Computed values

orthorhombic LiSi2N3 (#36) by HSE06 -> calculated VBM–CBM gap 6.5 eV; vs experiment: band gap = 6.4 eV (powder)
trigonal CdBa2H6 (#164) by an optimally tuned hybrid with spin-orbit coupling -> calculated VBM–CBM gap 2.9 eV
hexagonal GaPtZr (#190) by r2SCAN -> calculated VBM–CBM gap 0.0 eV
Rb2HgGeTe4 (I-42m) by r²SCAN+rVV10 -> calculated VBM–CBM gap 0.6 eV
orthorhombic AlTlSBr2 (#71) by HSE06 -> calculated VBM–CBM gap 2.9 eV
tetragonal AgTl2SbSe4 (#121) by r2SCAN -> calculated VBM–CBM gap 0.9 eV
monoclinic ZnCu2B2S5 (#5) by HSE06 -> calculated VBM–CBM gap 2.9 eV
rhombohedral CaTl2Te2 (#166) by HSE06 -> calculated VBM–CBM gap 1.0 eV
orthorhombic TaRbS3 (#62) by r²SCAN+rVV10 -> calculated VBM–CBM gap 1.0 eV
trigonal Ga3ZnLu3Si2O14 (#150) by HSE06 -> calculated VBM–CBM gap 4.8 eV
Cs3Er2Sb3 (Cmcm) by HSE06 (remark: 4f levels left out) -> calculated VBM–CBM gap 1.2 eV
orthorhombic CuLaCaS3 (#59) by r2SCAN -> calculated VBM–CBM gap 0.2 eV
rhombohedral AlYLi6O6 (#146) by HSE06 -> calculated VBM–CBM gap 6.3 eV
AgHgTeI (Pmma) by HSE06 -> calculated VBM–CBM gap 2.1 eV
monoclinic GaBaH4 (#12) by HSE06 -> calculated VBM–CBM gap 3.3 eV
monoclinic Ru2SnTeS2 (#4) by PBE -> calculated VBM–CBM gap 0.2 eV
tetragonal GeS2 (#122), start: r²SCAN by GW (G0W0@r²SCAN) -> calculated VBM–CBM gap 4.1 eV; vs experiment: GeS2 (phase not stated): band gap = 3.4 eV
monoclinic ScTl3F6 (#14) by HSE06 -> calculated VBM–CBM gap 5.0 eV
triclinic Cs2P4S11 (#1) by HSE06 -> calculated VBM–CBM gap 2.5 eV
orthorhombic Bi3Cd2Na3 (#63) by r²SCAN+rVV10 -> calculated VBM–CBM gap 0.0 eV
orthorhombic CdCsSbSe3 (#40) by HSE06 -> calculated VBM–CBM gap 2.7 eV
ReOCl3 (C2/m) by r²SCAN+rVV10 -> calculated VBM–CBM gap 0.0 eV
monoclinic SbAs3Se4F6 (#11) by r²SCAN+D4 -> calculated VBM–CBM gap 2.1 eV
tetragonal PbKO2F (#127) by r2SCAN -> calculated VBM–CBM gap 0.4 eV